Calculated properties

SevenNet-0 (machine-learned potential) predicts that fcc Rh has a bulk modulus of 253 GPa. Experiment gives it a bulk modulus of 264 GPa (fcc, ultrasound).
LDA predicts that cubic CoMn (space group Pm-3m) (under biaxial strain of +3% in the (111) plane) has a volume of 11.2 Å³/atom.
HSE06 gives orthorhombic Zr<sub>2</sub>LaCsO<sub>6</sub> (space group Amm2) (-3% [010] uniaxial strain) a computed smallest direct gap of 4.976 eV.
GW (G0W0@PBE) predicts that rock-salt PbSe (space group Fm-3m) has a computed smallest direct gap of 0.776 eV. In experiments on it, the smallest direct gap is 0.29 eV (rocksalt, 300 K).
PBE+D3(BJ) predicts that PtVSe₄ (space group C2/m, No. 12) (ε_biax = -0.8% in the (100) plane) has a longest distance from V to its first shell of neighbours of 2.504 Å and a strain normal to the (100) plane of 0.897 %.
PBE gives tetragonal BiGaCu<sub>2</sub>Se<sub>4</sub> (space group I-4) (remark: doubtful) a mean electron effective mass of 0.33 m_e.
PBEsol predicts that rhombohedral Al<sub>2</sub>MgO<sub>4</sub> (space group R3m) has a shear modulus (Hill average) of 104.2 GPa, a Young's modulus (Hill average) of 264.7 GPa and an energy relative to the Imma structure of 3.31 meV/atom. In the lab, Al2MgO4 (spinel, Fd-3m) shows a shear modulus of 107.2 GPa (single crystal, 298 K, Hill average from single-crystal elastic constants, ultrasonic pulse) and a Young's modulus of 237.9 GPa (ceramic, about 5% porosity).
PBE predicts that trigonal Cu<sub>2</sub>Co (space group P-3m1) has a density of 8.877 g/cm³, a mean distance to the nearest neighbour of 2.518 Å, a lattice constant a of 2.518 Å, a lattice constant c of 6.340 Å and a mean distance from the Co site to its 12 nearest neighbours of 2.537 Å.
PBEsol gives Pb3ZrTi2O9 (space group Pm) (+3% biaxial strain in the (010) plane) a longest distance from Ti to its first shell of neighbours of 2.339 Å.
AM05 gives Zn3Bi (space group I4/mmm) (on the lattice of Zn3Sn) a density of states within about 0.2 eV of the Fermi level of 0.273 states/eV per atom and a mean Fermi velocity of 14.56 10⁵ m/s.
PBEsol gives tetragonal HfGeSi<sub>4</sub>N<sub>8</sub> (space group I-4) (+1% [001] uniaxial strain) a volume of 10.7 Å³/atom.
PBEsol predicts that a freestanding sheet of GaAgSSe has a mean distance to the nearest neighbour of 2.436 Å, a height between the outermost atoms of 4.732 Å, a lattice constant a of 3.745 Å and a mean distance from the Ag site to its 4 nearest neighbours of 2.480 Å.
PBEsol predicts that sudburyite (PdSb) (space group P63/mmc) (at 1 GPa) has a resistivity times mean free path, ρλ (in the basal plane) of 10.21 10⁻¹⁶ Ω m² and a resistivity times mean free path, ρλ (along c) of 10.31 10⁻¹⁶ Ω m².
PBEsol gives TaAs (space group I41md) a density of 12.44 g/cm³, a mean distance to the nearest neighbour of 2.597 Å, a lattice constant a of 3.432 Å, a lattice constant c of 11.60 Å and a mean distance from the As site to its 6 nearest neighbours of 2.603 Å. In experiments on it, a = 3.435, c = 11.641 Å (body-centered tetragonal).
r2SCAN gives rhombohedral VCrO<sub>3</sub> (space group R3c) (remark: doubtful: two programs disagree under PBEsol) a volume of 10.0 Å³/atom.
PBE gives hexagonal SiC (space group P6<sub>3</sub>/mmc) a volume of 8.5 Å³/atom. Experiment gives SiC (R3m) a volume of 10.33 Å³/atom (diffraction).
MACE-MPA-0 (machine-learned potential) gives hexagonal MnSb a volume of 20.2 Å³/atom. In the lab, it shows a volume of 21.42 Å³/atom (diffraction).
PBEsol gives monoclinic Ta<sub>2</sub>InLuO<sub>8</sub> (space group P2) (under biaxial strain of +1.5% in the (001) plane) a computed band gap of 3.51 eV.
r2SCAN gives Sc2InN3 (space group P-3m1) (+2% uniaxial strain along [0001]) a lattice constant a of 3.221 Å, a lattice constant c of 7.977 Å, a density of 5.717 g/cm³, a mean distance to the nearest neighbour of 2.270 Å, a shortest distance from Sc to its first shell of neighbours of 2.253 Å and a longest distance from Sc to its first shell of neighbours of 2.280 Å.
PET-MAD-S 1.6 (machine-learned potential) predicts that rhombohedral B<sub>5</sub>N<sub>3</sub>Sb<sub>2</sub> (space group R3m) has a formation energy of 0.32 eV/atom.
PBE gives rhombohedral Au<sub>3</sub>Rb<sub>3</sub>Sb<sub>2</sub> (space group R-3m) (-2.25% [0001] uniaxial strain) a volume of 35.1 Å³/atom. Measurements on unstrained Au3Rb3Sb2 (R-3m) find a volume of 32.49 Å³/atom (diffraction).
PET-MAD-S 1.6 (machine-learned potential) gives Pb3ZnSe4 (space group R-3m) a formation energy of -0.61 eV/atom.
PBE predicts that RhGe (space group Pnma) (+2.4% shear strain between [001] and [010]) has a mean distance to the nearest neighbour of 2.493 Å, a shortest distance from Ge to its first shell of neighbours of 2.493 Å and a longest distance from Ge to its first shell of neighbours of 2.933 Å.
AM05 gives Sn3N4 (space group P31c) a volume of 17.0 Å³/atom.